crystal; space group; system; experiment; theory; remark; result
Ca₂Ga₂O₅; Ima2, no. 46; -2% biaxial strain in the (001) plane; -; DFT (r2SCAN); -; conduction-band effective mass 0.34 mₑ
alpha-quartz germanium oxide; -; -3% uniaxial strain along [0001], other dimensions held; -; DFT (PBEsol); doubtful; hole eff. mass (directional harmonic avg.) 3.660 mₑ
HfMoSiC3; P3m1; -; -; PET-OMat-S (machine-learned potential); -; bulk modulus 178 GPa
Ga₄P₃N; Pm3̄m, no. 221; -; -; hybrid DFT (HSE06); -; computed bandgap energy 0.00 eV
CsAuSe₂; P4/mbm, no. 127; at 0.5 GPa; -; DFT (PBEsol); -; hole eff. mass (directional harmonic avg.) 0.906 mₑ
α-N; Pa-3; +2.25% shear strain between [001] and [110]; N2 (Pa-3): optical gap = 8.5 eV (film, 6 K, VUV absorption); DD-r²SCANH; -; computed smallest valence-to-conduction band gap at the same k-point 14.55 eV
C₃H₆CrN₂O₆; P2₁/m, no. 11; -; -; rVV10; -; lowest zone-centre optic mode frequency (negative when imaginary) -31.36 1/cm
BeCdSnO4; P-421m; -; -; hybrid DFT (HSE06); -; relative energy vs. I4̄ ordering 154.0 meV/atom
CoRh₃Cu₄Al₈; Imm2, no. 44; -0.75% biaxial strain in the (001) plane; -; PET-OMat-S (machine-learned potential); -; "strain energy per atom 1.548 meV/atom; mean in-plane stress (negative in compression) -2.507 GPa"
Pt2Ge3Se5; R-3m; at 12 GPa; -; DFT (PBEsol); -; computed bandgap energy 0.00 eV
ordered Hf₀.₅Zr₀.₅SnS₄; C2/m, no. 12; +1.2% biaxial strain in the (001) plane; -; DFT (PBEsol); -; "strain energy per atom 1.591 meV/atom; mean in-plane stress (negative in compression) 1.016 GPa"
Au₄CuBi₄; I4̄2m, no. 121; -; -; DFT (r2SCAN); -; electronic density of states near the Fermi level (within about 0.2 eV) 0.462 states/eV per atom
Hf₄Fe₃Zn; P4/mmm, no. 123; -; -; DFT (PBEsol); without LO-TO splitting; highest phonon wavenumber at q = 0 (without LO–TO splitting) 235 1/cm
Mg2Hg2ZnSe5; Imm2; -; -; DFT (r2SCAN); -; conduction-band effective mass 0.11 mₑ
ordered NbW₀.₅Mo₂.₅; Imm2, no. 44; -; -; RPA@r²SCAN; -; ΔEf -0.06 eV atom⁻¹
molybdenum(IV) selenide; C2/m, no. 12; +1.5% biaxial strain in the (100) plane; unstrained MoSe2 (P63/mmc): density = 6.9 g/cm³; r²SCAN+rVV10; -; "unit cell dimension a 13.69 angstrom; unit-cell edge length b 3.345 angstrom; c-axis length 6.022 angstrom; crystal density 6.625 g/cm^3; mean NN distance 2.543 angstrom; shortest Mo–neighbor distance in the first coordination shell 2.507 angstrom"
Ba₂Mg₃Sb₂O₂; I4/mmm, no. 139; -; -; evGW@r²SCAN; -; computed bandgap energy 1.92 eV
HgClI; P21/m; -; -; r²SCAN+rVV10; -; conduction-band effective mass 0.37 mₑ
ScHfAu4Si2; Amm2; -2.4% biaxial strain in the (001) plane, other dimensions held; -; DFT (r2SCAN); -; "electronic density of states near the Fermi level (within about 0.2 eV) 0.241 states/eV per atom; strain energy per atom 23.85 meV/atom; mean in-plane stress (negative in compression) -9.778 GPa"
W₆PtAl; Pm3̄, no. 200; -; -; hybrid DFT (HSE06); doubtful: it includes the strain energy of another functional's geometry; ΔEf -0.04 eV atom⁻¹
CdSnO₂; Pmn2₁, no. 31; +0.75% uniaxial strain along [010]; -; r²SCAN+rVV10; -; "strain energy per atom 0.010 meV/atom; longitudinal stress in uniaxial tension (+) or compression (−) 0.301 GPa"
ordered Zn₀.₂₅Cd₀.₅Hg₀.₂₅S; I4̄2m, no. 121; -; -; DFT (PBEsol); -; cell volume per atom 23.4 Å^3/atom
LiLu₂FeO₆; R3̄, no. 148; spins 120° spiral; -; hybrid DFT (HSE06); -; net magnetization 0.00 μB per atom
HgTlN3O6; R3; -; -; SCAN; -; conduction-band effective mass 0.42 mₑ
AlCrRh₄Ga₂; P4/mmm, no. 123; at 9 GPa; -; PBEsol+DMFT; -; "long-time d-shell moment in the paramagnet (maximum over sites) 3.372 μ_B; largest instantaneous d-shell magnetic moment 3.616 μ_B"
RbAgPtF6; P312; -; -; WC; doubtful: it includes the strain energy of another functional's geometry; ΔEf -1.67 eV atom⁻¹
LaCuF₆; R3̄m, no. 166; -; -; SevenNet-l3i5+D3(BJ) (machine-learned potential); -; ΔEf -2.75 eV atom⁻¹
chalcopyrite silver indium ditelluride; -; at 1 GPa; AgInTe2 (I-42d) at ambient pressure: volume = 33.02 Å³/atom (diffraction); MACE-MPA-0 (machine-learned potential); -; cell volume per atom 34.2 Å^3/atom
IrSbS; P21/c; -; -; DFT (PBEsol); -; ΔEf -0.51 eV atom⁻¹
Cd₄Zn₃S₂Se₅; R3m, no. 160; -; -; DFT (r2SCAN); -; "unit cell dimension a 3.851 angstrom; c-axis length 66.79 angstrom; crystal density 6.418 g/cm^3; mean NN distance 2.708 angstrom"
titanium monocarbide; P6̄m2, no. 187; on the lattice of MoC; -; DFT (r2SCAN); doubtful; mean Fermi speed 2.855 10⁵ m/s
ordered Cs₂SnCl₂I₀.₅Br₁.₅; Amm2, no. 38; -; -; DFT (PBEsol); doubtful; "RI at 193 nm 1.786; extinction coefficient k at 193 nm 0.820"